Computed values

Hf5C2N3 (space group C2/m, no. 12), S atom occupying a C lattice site (SC), 1 in every 6 substituted; r2SCAN; unit-cell parameter a: 5.662 Å; unit-cell parameter b: 3.270 Å; unit cell dimension c: 13.39 Å; mean distance between the dopant and its 6 nearest neighbours: 2.495 Å; change in cell volume per atom: 2.502 %
SiGe (space group Cm, no. 8), B atom occupying a Si lattice site (BSi) (site 2 of 6), 1 in every 18 substituted; LDA; unit-cell parameter a: 14.39 Å; unit-cell parameter b: 3.844 Å; unit cell dimension c: 9.213 Å; mean distance between the dopant and its 4 nearest neighbours: 2.079 Å; change in cell volume per atom: -2.481 %
Ge2SSe3 (space group C2, no. 5), +2% biaxial strain in the (100) plane, {001} in the parent tetragonal cell; PBE; unit-cell parameter a: 10.98 Å; unit-cell parameter b: 6.189 Å; unit cell dimension c: 6.064 Å
oP10-chromium tetraboride; r2SCAN; unit-cell parameter a: 4.711 Å; unit-cell parameter b: 5.452 Å; unit cell dimension c: 2.848 Å; vs experimental value: a = 4.747, b = 5.48, c = 2.868 Å (single crystal, single-crystal X-ray diffraction, on the paper's own axes)
Ga2TeSe (space group R3m), Cl substituting for Se, under -1% of biaxial strain in the (0001) plane (on the ordered crystal's own axes), 14.3% Cl; PBE+D3(BJ); unit-cell parameter a: 3.899 Å; unit cell dimension c: 24.44 Å; mean distance between the dopant and its 3 nearest neighbours: 2.602 Å; change in cell volume per atom: -0.172 %
MnFePt6 (space group P4/mmm); PBE; unit-cell parameter a: 3.917 Å; unit cell dimension c: 7.844 Å; crystal density: 17.68 g/cc; average nearest-neighbour interatomic distance: 2.759 Å; average distance d_avg from Pt to the 12 nearest atoms: 2.771 Å
PbSn4Se5 (space group I4/mmm, no. 139), Ga atom occupying a Sn lattice site (GaSn) (site 1 of 2), doped with 25% gallium; PBEsol; unit-cell parameter a: 4.168 Å; unit cell dimension c: 29.60 Å; mean distance between the dopant and its 6 nearest neighbours: 2.924 Å; change in cell volume per atom: -3.712 %
Ta2WPtSi4 (space group Pm, no. 6); PBE; unit-cell parameter a: 4.746 Å; unit-cell parameter b: 4.190 Å; unit cell dimension c: 6.199 Å; crystal density: 11.64 g/cc; average nearest-neighbour interatomic distance: 2.507 Å; conventional unit cell angle β: 99.08 deg